{"formula": "Sr2TiZrO6", "sg": "No. 123", "case": "in the unit cell of Ca2TiZrO6", "xc": "DFT-HSE06", "calculated energy band gap [eV]": 3.95}
{"formula": "Mn2PBr", "sg": "Cm", "case": "+1% uniaxial strain along [100]", "xc": "DFT-PBEsol", "calculated energy band gap [eV]": 0.00}
{"formula": "TaNbRu2", "sg": "P4/mmm", "case": "+2.25% biaxial strain in the (001) plane", "xc": "DFT-r2SCAN", "calculated energy band gap [eV]": 0.00}
{"formula": "Ba2ScTaO6", "sg": "No. 123", "xc": "GW (G0W0@PBE)", "calculated energy band gap [eV]": 2.45, "measured": "Ba2ScTaO6 (Fm-3m): band gap = 4.66 eV (powder, diffuse reflectance)"}
{"formula": "Hg3S2Se", "sg": "No. 119", "case": "in the unit cell of Cd3S2Se", "xc": "HSE06+D3(BJ)", "calculated energy band gap [eV]": 0.25}
{"formula": "AlB2Sb3", "sg": "No. 187", "xc": "DFT-HSE06", "calculated energy band gap [eV]": 0.00}
{"formula": "Co3GeSi2", "sg": "Cmmm", "case": "+2% biaxial strain in the (010) plane, other dimensions held", "xc": "DFT-PBEsol", "calculated energy band gap [eV]": 0.00}
{"formula": "Mg2Co3Ni3C2", "sg": "No. 99", "xc": "DFT-PBEsol", "calculated energy band gap [eV]": 0.00}